When LiCrS2 (space group C2/m) (at 6 gigapascals) is calculated with PET-OMat-S (machine-learned potential) (remark: doubtful), the cell volume per atom is 14.6 A^3/atom. When LiCrS2 (P-3m1) at ambient pressure is measured, the volume is 15.57 Å³/atom (diffraction).